First-principles data

Task: estimate the DFT-PBE result for OsIrCu2O6 (R-3, rhombohedral).
Answer: D(E) averaged from about 0.4 eV below to about 0.4 eV above E_F 0.693 states/eV per atom and mixing energy relative to CuOsO3 and CuIrO3 in the R-3c structure -13.20 meV per atom

Q: What does PBE+D3(BJ) give for an O-for-N substitution in willemite-II trisilicon tetranitride (1 in every 16 substituted) (remark: doubtful: it includes the strain energy of another functional's geometry)?
A: The substitution energy is 1.24 eV.

Q: What does DFT (LDA) give for In4TeSeS2 (P3m1, trigonal)?
A: The volume per atom is 27.3 Å^3/atom.

Q: What does DFT-PBEsol give for PtCdAl4 (C2/m)?
A: The D(E) averaged from about 0.4 eV below to about 0.4 eV above E_F is 0.314 states/eV per atom.

As measured, bulk In (I4/mmm) has a band gap of 0 eV (a metal, no gap).
Task: estimate the DFT-PBE result for the (1 1 0) surface of bcc indium metal (13.2 Å slab).
Answer: calculated band gap E_g 0.00 eV

Task: estimate the DFT (r2SCAN) result for GaInNAs (R3m, rhombohedral).
Answer: a-axis length 3.696 Å, cell length c 19.41 Å, mass density 5.934 g/cm³, ⟨d_NN⟩ 2.244 Å and min. internuclear distance 2.162 Å

Q: What does DFT-PBEsol give for a (100) film of HgIn2 (about 9 Å thick, with Ag for the outermost Hg)?
A: The work function φ is 4.09 eV.

Q: What does DFT-PBEsol give for a S-for-P substitution in CuAu-ordered GaInP2 (P-4m2, tetragonal) (1 in every 16 substituted)?
A: The substitution energy is 0.27 eV.

Q: What does PET-OMAD-S (machine-learned potential) give for froodite (PdBi2)?
A: The formation energy per atom is -0.27 eV/atom.

Q: What does rev-vdW-DF2 give for a sheet of InTaPI (P3m1, trigonal) (2-layer stack)?
A: The energy of cleavage is 0.32 J/m².

In the lab, Al4Ba (I4/mmm) shows a = 4.566, c = 11.278 Å (body-centred tetragonal Al4Ba type).
Task: estimate the DFT-PBEsol result for Al4Ba (I4/mmm, tetragonal).
Answer: a-axis length 4.524 Å and cell length c 11.26 Å

Q: What does DFT (r2SCAN) give for B substituting for Si in Ge5Si (P21) (1 in 4) (remark: doubtful: it includes the strain energy of another functional's geometry)?
A: The substitution energy is 0.97 eV.

Task: estimate the DFT-PBE result for PtTiSi (Pnma, orthorhombic).
Answer: volume per atom 15.0 Å^3/atom

Task: estimate the DFT-PBE result for the (1 0 0) surface of Cd3SSeTe (Imm2, orthorhombic) (4.4 Å slab).
Answer: surface energy 0.20 J/m²

Task: estimate the DFT-PBE result for a neutral Sn vacancy defect in SnMg2GeO6 (R3, rhombohedral) (40 atoms per supercell).
Answer: average outward displacement of the defect's nearest neighbors 0.192 Å and greatest distance moved by any host atom 0.324 Å

Q: What does HSE06@PBE give for a sheet of MoSSe?
A: The electron affinity χ is 3.65 eV.